crystal  space group  system  theory  result  lab value
Ge3N8SiSn2  Pm  -  DFT (PBEsol)  lattice constant a 8.171 Å; lattice constant b 3.154 Å; lattice constant c 8.252 Å; density 5.296 g/cm³; mean distance to the nearest neighbour 1.835 Å; β of the conventional cell 118.6 °  -
CoO2Zn  Cm  -1% biaxial strain in the (001) plane  DFT (PBEsol)  lattice constant a 11.75 Å; lattice constant b 3.175 Å; lattice constant c 7.630 Å; density 5.654 g/cm³; mean distance to the nearest neighbour 1.945 Å; shortest distance from O to its first shell of neighbours 1.930 Å  -
C4Hf3Nb  Pm-3m  at 16 GPa  DFT (PBE)  lattice constant a 4.517 Å; density 12.19 g/cm³; mean distance to the nearest neighbour 2.258 Å; shortest distance from Nb to its first shell of neighbours 2.258 Å; longest distance from Nb to its first shell of neighbours 2.258 Å; change in volume -5.424 %  -
Al3Cu2Pt  Fmm2  at 3 GPa  r2SCAN meta-GGA  lattice constant a 4.617 Å; lattice constant b 8.316 Å; lattice constant c 8.600 Å; density 8.110 g/cm³; mean distance to the nearest neighbour 2.427 Å; shortest distance from Al to its first shell of neighbours 2.428 Å  -
Al3NAs2  P3m1  -  r2SCAN meta-GGA  lattice constant a 3.715 Å; lattice constant c 9.197 Å; density 3.697 g/cm³; mean distance to the nearest neighbour 2.174 Å  -
hcp La  P63/mmc  +1% biaxial strain in the (0001) plane  DFT-LDA  lattice constant a 3.602 Å; lattice constant c 5.854 Å; density 7.014 g/cm³; mean distance to the nearest neighbour 3.591 Å; shortest distance from La to its first shell of neighbours 3.591 Å; longest distance from La to its first shell of neighbours 3.602 Å  unstrained La (α, hexagonal, P63/mmc): density 6.19 g/cm³ (293 K)
ferroelectric orthorhombic HfO2  -  -2.4% biaxial strain in the (001) plane  DFT (PBE)  lattice constant a 5.161 Å; lattice constant b 4.948 Å; lattice constant c 5.177 Å; density 10.58 g/cm³; mean distance to the nearest neighbour 2.057 Å; shortest distance from Hf to its first shell of neighbours 2.026 Å  unstrained HfO2 (phase not stated): density 10.2 g/cm³
diopside (CaMgSi2O6)  C2/c  +1% biaxial strain in the (001) plane  r2SCAN meta-GGA  lattice constant a 9.848 Å; lattice constant b 9.000 Å; lattice constant c 5.247 Å; density 3.222 g/cm³; mean distance to the nearest neighbour 1.734 Å; shortest distance from O to its first shell of neighbours 1.595 Å  CaMgSi2O6 (C2/c): a = 9.743, b = 8.923, c = 5.251 Å (on the paper's own axes); unstrained CaMgSi2O6 (diopside, C2/c): density 3.3 g/cm³ (approximate value)
CdO2Zn  P3m1  -  DFT (PBEsol)  lattice constant a 3.385 Å; lattice constant c 16.87 Å; density 6.242 g/cm³; mean distance to the nearest neighbour 2.048 Å; shortest distance from Cd to its first shell of neighbours 2.159 Å; longest distance from Cd to its first shell of neighbours 2.205 Å  -
ScAlAs2  P3m1  at 4 GPa  DFT (PBE)  lattice constant a 4.084 Å; lattice constant c 6.832 Å; density 3.732 g/cm³; mean distance to the nearest neighbour 2.477 Å  -
cubic perovskite O3RuSr  -  at 2.5 GPa  DFT (PBEsol)  lattice constant a 3.894 Å; density 6.657 g/cm³; mean distance to the nearest neighbour 2.108 Å; shortest distance from O to its first shell of neighbours 1.947 Å; longest distance from O to its first shell of neighbours 1.947 Å; change in volume -1.307 %  O3RuSr (orthorhombic, Pnma) at ambient pressure: density 6.484 g/cm³
Cd8NiTb2  P4/mmm  -  DFT (PBE)  lattice constant a 4.687 Å; lattice constant c 11.61 Å  -